Computed values

r2SCAN+rVV10 run on trigonal SbGa3P2As2 (P3m1), at 4 GPa finished: calculated E_g = 0.00 eV
r2SCAN-L run on cubic Ti2WAl (Fm-3m) finished: calculated E_g = 0.00 eV
MN12-SX run on trigonal AlB2N3 (P3m1) finished: calculated E_g = 4.62 eV
HISS run on trigonal Li3CeBi2 (P-3m1), (10-10)-plane biaxial strain: +1.5% finished: calculated E_g = 0.45 eV
MS2 run on cubic K2ZrTaO6 (Fm-3m) finished: calculated E_g = 0.00 eV
DFT (PBEsol) run on C40 chromium disilicide (P6222), at 15 GPa finished: calculated E_g = 0.37 eV [experiment: CrSi2 (C40, P6222) at ambient pressure: band gap 0.35 eV (single crystal)]
HSE06 hybrid DFT run on Y5InN6 (P2/m), +0.8% biaxial strain in the (010) plane finished: calculated E_g = 1.62 eV
HISS run on HgCd4S2Te3 (R3m) finished: calculated E_g = 0.74 eV
r2SCAN meta-GGA run on rhombohedral LaBN2 (R-3m) finished: calculated E_g = 3.12 eV
HSE06+D3(BJ) run on trigonal PtSSe (P3m1), at 2 GPa finished: calculated E_g = 0.00 eV
HSE06 hybrid DFT run on Tl2CdZnF6 (P4/mmm), +2.4% biaxial strain in the (001) plane, other dimensions held finished: calculated E_g = 5.06 eV
HSE06 hybrid DFT run on KIrS2 (P-3m1) finished: calculated E_g = 2.39 eV
r2SCAN+rVV10 run on orthorhombic YNiAg (Cmcm) finished: calculated E_g = 0.00 eV
HSE06 hybrid DFT run on wolframite-type magnesium wolframate (P2/c), shear strain of +1.12% between the [100] and [010] directions finished: calculated E_g = 4.86 eV [experiment: unstrained MgWO4 (wolframite, monoclinic, P2/c): band gap 4.06 eV]
HSE06 hybrid DFT run on rhombohedral Y6MoO12 (R-3), -1.5% strain applied along the [11-20] axis finished: calculated E_g = 3.63 eV
PBEsol+DMFT run on orthorhombic V5Ni (Cmmm) finished: calculated E_g = 0.00 eV